Simulation summary

When NiTi3 (space group #123) is calculated with EAM (force field), the cell volume per atom is 16.0 Å^3/atom.
We ran PBEsol on AlGa2InAsSb3 (space group #8) and found that its cell volume per atom is 28.5 Å^3/atom.
We ran r2SCAN on Nb2LuYO8 (space group #82) and found that its formation energy is -3.50 eV per atom.
When Zr3Sc2N4 (space group #164) is calculated with WC (remark: doubtful), the D(E) averaged from about 0.2 eV below to about 0.2 eV above EF is 0.399 states/eV per atom.
When Cd3Se2Te (space group #156) (+1.5% (0001) biaxial strain) is calculated with bond-order (force field) (remark: without LO-TO splitting), the top zone-centre optical mode is 214 1/cm.
We ran SevenNet-l3i5 (machine-learned potential) on HHgOF (space group #62) and found that its frequency of the lowest Γ-point optical mode (negative values denote imaginary frequencies) is -39.14 1/cm.
When AlHf2Si2 (space group #12) is calculated with r2SCAN, the D(E) averaged from about 0.4 eV below to about 0.4 eV above EF is 0.385 states/eV per atom.
We ran HSE06 on zinc aluminum selenide (space group #121) (-2% (110) biaxial strain) and found that its frequency of the lowest Γ-point optical mode (negative values denote imaginary frequencies) is 90.32 1/cm.
We ran PET-OMAD-S (machine-learned potential) on InGa3P3Bi (space group R3m) and found that its Voigt–Reuss–Hill shear modulus is 26.72 GPa, its E_VRH is 70.01 GPa, its C11 is 98.82 GPa, its C12 is 43.97 GPa, its C13 is 37.86 GPa and its C33 is 116.2 GPa.
When NaAgLiRhH6 (space group P3m1) is calculated with PBEsol, the hole effective mass (harmonic mean over directions) is 0.734 mₑ, the Voigt–Reuss–Hill shear modulus is 12.78 GPa, the E_VRH is 31.17 GPa, the largest normal-mode wavenumber at the simulation cell's Brillouin-zone center is 1890 1/cm and the ν (Hill average) is 0.220.
When GaIn2Sc3 (space group #123) is calculated with LDA, the D(E) averaged from about 0.4 eV below to about 0.4 eV above EF is 0.869 states/eV per atom.
We ran r2SCAN on ZnAg2SiO4 (space group #7) (-1.5% (001) biaxial strain) and found that its cell volume per atom is 12.8 Å^3/atom. Experimentally, unstrained ZnAg2SiO4 (Pc) has a volume of 12.98 Å³/atom (diffraction).
We ran PBEsol on Cd2CaCs2Te4 (space group #12) and found that its isotropic aggregate VS is 1.530 km s⁻¹ and its Debye temperature (elastic) is 152.2 K.
When InTi5 (space group #189) is calculated with PBEsol (remark: without LO-TO splitting), the top zone-centre optical mode is 253 1/cm.
When Zr6MnFe2Rh3 (space group Cmmm) is calculated with PBEsol (remark: doubtful: it relaxed to a cell whose proportions differ from the given one's by over 8%), the cell volume per atom is 16.3 Å^3/atom.
We ran HSE06 on InPd7 (space group #139) (+2% [100] uniaxial strain) (remark: without LO-TO splitting) and found that its top zone-centre optical mode is 209 1/cm.
We ran HSE06 on inverse spinel Zn2SnO4 (space group Imma) and found that its calculated direct gap Eg,dir is 2.801 eV.
When VZrSi (space group #129) is calculated with PBEsol, the phonon-limited basal-plane resistivity at 300 K is 17.04 μΩ cm, the c-axis ρe-ph at 300 K is 33.34 μΩ cm, the dimensionless electron–phonon coupling λel-ph is 0.270 and the electronic MFP λe (T = 300 K) is 8.160 nm.
When orthorhombic lanthanum scandate (space group #62) (+1.6% (001) biaxial strain, out-of-plane dimension fixed) is calculated with r2SCAN, the εs is 33.9. Experiment gives unstrained LaScO3 (Pnma) a static permittivity of 30 (298 K).
We ran optB88-vdW on Pb4YSr (space group #119) (remark: doubtful: it relaxed to a cell whose proportions differ from the given one's by over 8%; without LO-TO splitting) and found that its top zone-centre optical mode is 105 1/cm.
When Pb2ZnO2I2 (space group C2/m) is calculated with HSE06, the calculated VBM–CBM gap is 3.13 eV.
We ran HSEsol on Pd3Mg2Sb (space group #164) (-2.4% (0001) biaxial strain) and found that its calculated VBM–CBM gap is 0.00 eV.
When NiAs-type niobium monosulfide (+2% [1-100] uniaxial strain) is calculated with MACE-MPA-0 (machine-learned potential), the frequency of the lowest Γ-point optical mode (negative values denote imaginary frequencies) is 124.0 1/cm.
When zinc blende strontium oxide is calculated with LDA, the εs is 6.8. In the lab, SrO (Fm-3m) shows a static permittivity of 13.3 (273 K, at 2 MHz).
When Al2GaIn2Sb5 (space group #44) is calculated with LDA, the cell volume per atom is 30.4 Å^3/atom.
When MoTa2 (space group #69) is calculated with PBEsol (remark: without LO-TO splitting), the top zone-centre optical mode is 201 1/cm.
When Au2Sr2PAs (space group #187) is calculated with rMS-RPBEl, the formation energy is -0.94 eV per atom.
When TiAlTa2C4 (space group P2/m) is calculated with r²SCAN+D3(BJ)+SOC, the D(E) averaged from about 0.2 eV below to about 0.2 eV above EF is 0.191 states/eV per atom.
When PdRb2F3Cl (space group #38) (strained +6.75% in shear between [001] and [010]) is calculated with r2SCAN (remark: without LO-TO splitting), the top zone-centre optical mode is 508 1/cm.
When HgZnTe2 (space group #156) is calculated with Stillinger-Weber (force field), the frequency of the lowest Γ-point optical mode (negative values denote imaginary frequencies) is 28.98 1/cm.
We ran r2SCAN on AlIn2AgF6 (space group #225) and found that its cell volume per atom is 15.2 Å^3/atom.
We ran rigid-ion Morse (force field) on pyrochlore Sc2Si2O7 (space group Fd-3m) (at 8 GPa) and found that its frequency of the lowest Γ-point optical mode (negative values denote imaginary frequencies) is -42.92 1/cm.